Calculated properties

| crystal | space group | method | density of states N(E) averaged over approximately E_F ± 0.2 eV [states/eV per atom] | degree of spin polarisation around E_F [%] | largest single-site spin moment (m_max) [μB] | lab value |
|---|---|---|---|---|---|---|
| Fe2AlB2 | P4/mbm, no. 127 | HISS | 0.120 | 9.72 | 1.905 | Fe2AlB2 (orthorhombic Fe2AlB2 type, Cmmm): ordered moment = 1 μB (powder, for Fe, magnetometry) |